DFT results

Within HSE06@PBE, 1T-SnSe2 (+1% [11-20] uniaxial strain) is found to have a computed Eg of 0.84 eV. Experimentally, unstrained SnSe2 (P-3m1) has a band gap of 1.02 eV.
NaMnO2 in C2/m (on the lattice of NaNiO2) was studied in DFT (PBE), where its average nearest-neighbour interatomic distance equals 2.026 angstrom and its ⟨d⟩ from the Mn site to its 4 NNs equals 1.935 angstrom.
Within mBJ, KScZr2O6 in Amm2 is found to have a harmonic mean of the directional hole effective masses of 2.165 m0.
CuC5N3H4S in P21 (at 2 GPa) was studied in HSE06 hybrid DFT, where its computed Eg equals 2.44 eV.
Within SevenNet-l3i5 (machine-learned potential), AlP in P-6m2 is found to have a Voigt–Reuss–Hill shear modulus of 34.09 GPa, a Young's modulus (Voigt–Reuss–Hill average) of 93.12 GPa, an energy relative to zinc blende of 466.4 meV atom⁻¹, a Poisson's ratio (Hill) of 0.366, a longitudinal wave velocity of the polycrystalline aggregate of 7.464 km s⁻¹ and a vt (polycrystal) of 3.435 km s⁻¹.
Within MACE-MPA-0 (machine-learned potential), VSe4 in C2/c (remark: doubtful: it includes the strain energy of another functional's geometry) is found to have an enthalpy of formation of -0.41 eV per atom.
hexagonal close-packed Re (-0.75% (0001) biaxial strain) was studied in DFT (PBEsol) (remark: doubtful), where its Fermi velocity averaged over the Fermi surface equals 5.434 10⁵ m/s.
Within r2SCAN meta-GGA, ScTlS2 in P63/mmc (-2% biaxial strain in the (10-10) plane) (remark: without LO-TO splitting) is found to have a highest-frequency Γ mode without LO–TO splitting of 372 1/cm.
InGa2PAs2 in I-4m2 was studied in DFT-LDA, where its vt (polycrystal) equals 2.773 km s⁻¹ and its Debye temperature from elastic constants equals 322.8 K.
Within DFT (PBEsol), NiSBr in Pmmn (remark: doubtful: it includes the strain energy of another functional's geometry) is found to have an enthalpy of formation of -0.46 eV per atom.
NiCuSn2 in P-3m1 was studied in SevenNet-0 (machine-learned potential), where its atomic volume equals 18.3 Å³ per atom.
Within PBE+D3(BJ), Ta2Pt2SSe7 in Pm (+1.5% (001) biaxial strain) is found to have a lattice parameter a of 6.129 angstrom, a unit-cell parameter b of 3.603 angstrom, a cell parameter along the c axis of 11.37 angstrom, a mass density of 8.845 g/cm3, an average nearest-neighbour interatomic distance of 2.506 angstrom and a distance from platinum to the closest atom in its first coordination shell of 2.399 angstrom.
Within DFT (PBEsol), Mg2SnGeO6 in R3 (+0.8% uniaxial strain along [1-100]) is found to have an electron effective mass m* of 0.31 m0.
LuTaO4 in P-4m2 was studied in SevenNet-l3i5 (machine-learned potential), where its atomic volume equals 11.2 Å³ per atom. When LuTaO4 (P2/c) is measured, the volume is 11.92 Å³/atom (diffraction).
Mn6IrNiN2 in P4/mmm was studied in MACE-MPA-0 (machine-learned potential), where its lowest Γ-point phonon frequency excluding acoustic modes (imaginary reported as negative) equals 95.22 1/cm.
Within GW (G0W0@PBEsol), Al2AsSb in R3m (under 2 GPa) is found to have a computed smallest valence-to-conduction band gap at the same k-point of 1.361 eV.
Ti5C2N3 in I4/mmm (-1.5% [001] uniaxial strain) was studied in GFN1-xTB (tight binding), where its atomic volume equals 9.4 Å³ per atom.
GaAlN2 in P3m1 (P3m1 ordering, 50% unlike pairs) was studied in DFT (PBEsol), where its atomic volume equals 10.9 Å³ per atom.
Within DFT-LDA, elpasolite K2NaAlF6 (-0.75% (111) biaxial strain) is found to have a computed Eg of 7.46 eV.
Within MS2, CSiO4 in C2 (remark: doubtful) is found to have a harmonic mean of the directional hole effective masses of 3.099 m0.
Within WC, Mo6Co7 μ phase (+1.6% (0001) biaxial strain, out-of-plane dimension fixed) is found to have a computed Eg of 0.00 eV.
Rb3VSe4 in I-42m was studied in PW91 (remark: doubtful: it includes the strain energy of another functional's geometry), where its enthalpy of formation equals -1.00 eV per atom.
WCrS2Se2 in P3m1 was studied in DFT (PBE) (remark: doubtful: it includes the strain energy of another functional's geometry), where its enthalpy of formation equals -0.60 eV per atom.
Within PET-OMAD-S (machine-learned potential), In5Ga3Te8 in C2 is found to have a Voigt–Reuss–Hill shear modulus of 15.56 GPa, a Young's modulus (Voigt–Reuss–Hill average) of 38.40 GPa, a Poisson's ratio (Hill) of 0.234, a longitudinal wave velocity of the polycrystalline aggregate of 2.651 km s⁻¹, a vt (polycrystal) of 1.562 km s⁻¹ and a Debye temperature from elastic constants of 167.0 K.